Simulation summary

Mo-Ru-Co compound MoRu₃Co₂ [P6̄m2]
functional: PBEsol+SOC
density of states within about 0.2 eV of the Fermi energy: 1.121 states/eV per atom
highest spin magnetic moment among all atomic sites: 1.154 μ_B
maximum absolute site-resolved orbital moment m_orb: 0.068 μ_B

La-Rh-Li compound LaRh₂Li₄ [I4/mmm]
functional: r2SCAN+SOC
density of states within about 0.2 eV of the Fermi energy: 0.788 states/eV per atom

Cu3Au-type Ir₃Ti, -1% biaxial strain in the (111) plane
functional: PBEsol
density of states within about 0.2 eV of the Fermi energy: 0.649 states/eV per atom
⟨vF⟩: 5.019 10⁵ m/s
E(ε) − E(0): 6.825 meV atom⁻¹
half-trace of the in-plane stress tensor (compression negative): -7.997 GPa

Ba-Au-Ga compound Ba₂Au₃Ga [Pmm2]
functional: r2SCAN
density of states within about 0.2 eV of the Fermi energy: 0.535 states/eV per atom

Ag-Zn-In-Ga compound Ag₄Zn₂InGa [Cmmm]
functional: r2SCAN+SOC
density of states within about 0.2 eV of the Fermi energy: 0.275 states/eV per atom

TiGeSi [Cmmm]
functional: r2SCAN
density of states within about 0.2 eV of the Fermi energy: 0.800 states/eV per atom
Drude plasma energy ħω_p averaged over directions: 5.462 eV
⟨ρλ⟩ (orientational average): 8.767 10⁻¹⁶ Ω m²

AgNi₂VS₄ (silver nickel vanadium sulfide) [P4̄2m]
functional: r2SCAN
density of states within about 0.2 eV of the Fermi energy: 0.540 states/eV per atom
spin polarisation of the electronic states near the Fermi level: -97.51 %
highest spin magnetic moment among all atomic sites: 0.754 μ_B

Zn-Ga-Sn compound Zn₂Ga₂Sn [P3̄m1]
functional: HSE06
remark: doubtful: it relaxed to a cell whose proportions differ from the given one's by over 8%
density of states within about 0.2 eV of the Fermi energy: 0.386 states/eV per atom

Mo-Cr compound Mo₃Cr [Immm], -1% biaxial strain in the (001) plane
functional: r2SCAN+rVV10
density of states within about 0.2 eV of the Fermi energy: 0.605 states/eV per atom
⟨vF⟩: 6.413 10⁵ m/s

hcp Fe, +1.5% shear strain between [0001] and [1-100]
functional: LDA (VWN)
density of states within about 0.2 eV of the Fermi energy: 1.194 states/eV per atom
⟨vF⟩: 3.768 10⁵ m/s

Cr-Mg compound Cr₄Mg [I4/m]
functional: r2SCAN+rVV10
density of states within about 0.2 eV of the Fermi energy: 0.802 states/eV per atom

Y₄N₃ (yttrium nitride) [I4/mmm]
functional: WC
density of states within about 0.2 eV of the Fermi energy: 0.354 states/eV per atom

Zr-Co-Ni-Zn compound ZrCoNiZn [F4̄3m], +0.5% uniaxial strain along [111]
functional: HSE06
density of states within about 0.2 eV of the Fermi energy: 0.659 states/eV per atom
⟨vF⟩: 3.976 10⁵ m/s
E(ε) − E(0): 0.224 meV atom⁻¹
longitudinal stress in uniaxial tension (+) or compression (−): 1.022 GPa

Ta-Mo-Ni compound Ta₂Mo₃Ni [R3̄m]
functional: r2SCAN
density of states within about 0.2 eV of the Fermi energy: 1.198 states/eV per atom
Drude plasma energy ħω_p averaged over directions: 3.891 eV
ħω_p,ab: 4.084 eV
bare c-axis plasma frequency ωp,c: 3.472 eV
⟨ρλ⟩ (orientational average): 9.585 10⁻¹⁶ Ω m²
resistivity–mean free path product in the basal plane: 9.091 10⁻¹⁶ Ω m²

Ta-Au compound TaAu₃ [P4/mmm]
functional: vdW-DF3-opt2
density of states within about 0.2 eV of the Fermi energy: 0.544 states/eV per atom
⟨vF⟩: 6.445 10⁵ m/s

monteponite (CdO), -1.6% uniaxial strain along [001]
functional: r2SCAN-L
density of states within about 0.2 eV of the Fermi energy: 0.155 states/eV per atom
⟨vF⟩: 1.991 10⁵ m/s
E(ε) − E(0): 1.610 meV atom⁻¹
longitudinal stress in uniaxial tension (+) or compression (−): -2.417 GPa

Hf-Cu compound Hf₃Cu₂ [I4/mmm], at 4 GPa
functional: HSE06
density of states within about 0.2 eV of the Fermi energy: 0.527 states/eV per atom

TiZnB (titanium zinc boride) [P3̄m1]
functional: r2SCAN
density of states within about 0.2 eV of the Fermi energy: 0.320 states/eV per atom
Drude plasma energy ħω_p averaged over directions: 3.613 eV
ħω_p,ab: 4.073 eV
bare c-axis plasma frequency ωp,c: 2.444 eV
⟨ρλ⟩ (orientational average): 17.18 10⁻¹⁶ Ω m²
resistivity–mean free path product in the basal plane: 13.46 10⁻¹⁶ Ω m²

LuGeBi [Cmcm], on the lattice of YGeBi
functional: PBEsol+SOC
density of states within about 0.2 eV of the Fermi energy: 0.359 states/eV per atom

Zr4GeSn3 [P-43m]
functional: PBEsol
density of states within about 0.2 eV of the Fermi energy: 0.540 states/eV per atom

Y-Au-In compound Y₃Au₂In [P4/mmm], +2% biaxial strain in the (100) plane
functional: r2SCAN+SOC
density of states within about 0.2 eV of the Fermi energy: 0.583 states/eV per atom
E(ε) − E(0): 6.426 meV atom⁻¹
half-trace of the in-plane stress tensor (compression negative): 2.127 GPa

Mg-Pt-Ag compound Mg₂PtAg [Fm3̄m]
functional: rSCAN
density of states within about 0.2 eV of the Fermi energy: 0.294 states/eV per atom
⟨vF⟩: 11.17 10⁵ m/s

WMoIrNi [Pmmm]
functional: r2SCAN
density of states within about 0.2 eV of the Fermi energy: 0.620 states/eV per atom
⟨vF⟩: 4.372 10⁵ m/s

Mn-Cu-Al compound MnCu₂Al [Fm3̄m], on the lattice of MnNi2Al
functional: AM05
density of states within about 0.2 eV of the Fermi energy: 0.348 states/eV per atom
⟨vF⟩: 7.097 10⁵ m/s
spin polarisation of the electronic states near the Fermi level: -2.80 %
highest spin magnetic moment among all atomic sites: 3.152 μ_B
measured: unstrained MnCu2Al (Fm-3m): ordered moment 3.7 μB (for Mn, 77 K, neutron diffraction)